Calculated properties

When WMoSO₃ (Amm2) is calculated with PET-MAD-S 1.6 (machine-learned potential), the ΘD (elastic) is 485.7 K.
We ran PBE on ordered Ba₀.₅Sr₀.₅TiO₃ (I4mm) and found that its cell length a is 5.607 Å, its cell parameter along the c axis is 8.155 Å, its density is 5.397 g/cm3, its mean NN distance is 2.082 Å and its avg. distance from Ti to its 5 NNs is 1.960 Å.
We ran r2SCAN on the (110) surface of rock-salt PbSe (Fm-3m) (8.7 Å film) and found that its conduction band minimum below the vacuum level is 3.5 eV. Measurements on PbSe (Fm-3m) find an electron affinity of 4.2 eV.
When CsTiBr₃ (P6₃/mmc) is calculated with PBE, the average volume per atom is 33 Å3/atom. Experimentally, CsTiBr3 (P63/mmc) has a volume of 32.27 Å³/atom (diffraction).
We ran WC on a (100) film of AgAl3 (about 10 Å thick ({111} on the underlying cubic axes), with Sn for the outermost Al) (remark: doubtful) and found that its average DOS within approximately ±0.2 eV of the Fermi level is 0.398 states/eV per atom.
We ran PBE on the (11-20) surface of Ti4CN3 (R-3m) (6.0 Å film) and found that its average DOS within approximately ±0.2 eV of the Fermi level is 0.543 states/eV per atom.
We ran RPBE on hexagonal rhenium diboride and found that its average DOS within approximately ±0.2 eV of the Fermi level is 0.214 states/eV per atom.
When Si₄GeC₃ (Cm) is calculated with LDA, the average DOS within approximately ±0.4 eV of the Fermi level is 0.124 states/eV per atom.